DFT results

GaBNP (P3m1, No. 156) (pressure: 2 GPa) was studied in r2SCANh, where its theoretical minimum vertical band gap equals 1.397 eV.
cobalt monoboride (Pnma, No. 62) (+1.6% (001) biaxial strain, out-of-plane dimension fixed) was studied in hybrid DFT (HSE06), where its ΔE vs. the undeformed cell equals 8.614 meV/atom and its half-trace of the in-plane stress tensor (compression negative) equals 11.19 GPa.
the Fe-Ru-Ga compound FeRu3Ga12 (Amm2, No. 38) was studied in DFT-PBEsol, where its speed of sound (shear waves, polycrystal) equals 3.072 km s⁻¹ and its θD from elastic constants equals 396.4 K.
Zn3Cd2S2Se3 (Imm2, No. 44) ((001) in-plane biaxial strain of +1.5%) was studied in DFT-PBEsol (remark: without LO-TO splitting), where its highest Γ-point phonon frequency equals 289 1/cm.
the strontium tin oxide Sr3SnO4 (Amm2, No. 38) was studied in hybrid DFT (HSE06) (remark: without LO-TO splitting), where its highest Γ-point phonon frequency equals 486 1/cm.
Ga4In2N3Sb3 (P3m1, No. 156) was studied in DFT-PBEsol, where its frequency of the lowest Γ-point optical mode (negative values denote imaginary frequencies) equals 24.22 1/cm.
Within hybrid DFT (HSE06), anatase-type tin(IV) oxide is found to have an atomic volume of 13.5 Å3/atom. As measured, SnO2 (P42/mnm) has a volume of 11.92 Å³/atom (diffraction).
tungsten(VI) sulfide (P4/nmm, No. 129) was studied in r2SCAN+rVV10, where its heat of formation equals -0.17 eV atom⁻¹.
Within r2SCAN+SOC, Ti2CuAl (Pmmm) is found to have a heat of formation of -0.25 eV atom⁻¹.
Within hybrid DFT (HSE06), HgPb4S3Se2 (R3m, No. 160) is found to have a heat of formation of -0.47 eV atom⁻¹.
Within hybrid DFT (HSE06), the Mg-Hf-Ru-Pt compound MgHfRuPt (F-43m, No. 216) is found to have an average DOS within approximately ±0.2 eV of the Fermi level of 0.070 states/eV per atom, an isotropic shear modulus μ (Hill approximation) of 101.2 GPa, a Young's modulus (Voigt–Reuss–Hill average) of 255.8 GPa, an elastic modulus C11 of 310.2 GPa, an elastic modulus C12 of 116.5 GPa and an elastic modulus C44 of 104.2 GPa.
Si4GeSn3 (R3m) (+2% biaxial strain in the (0001) plane, other dimensions held) was studied in TM, where its average DOS within approximately ±0.2 eV of the Fermi level equals 0.158 states/eV per atom.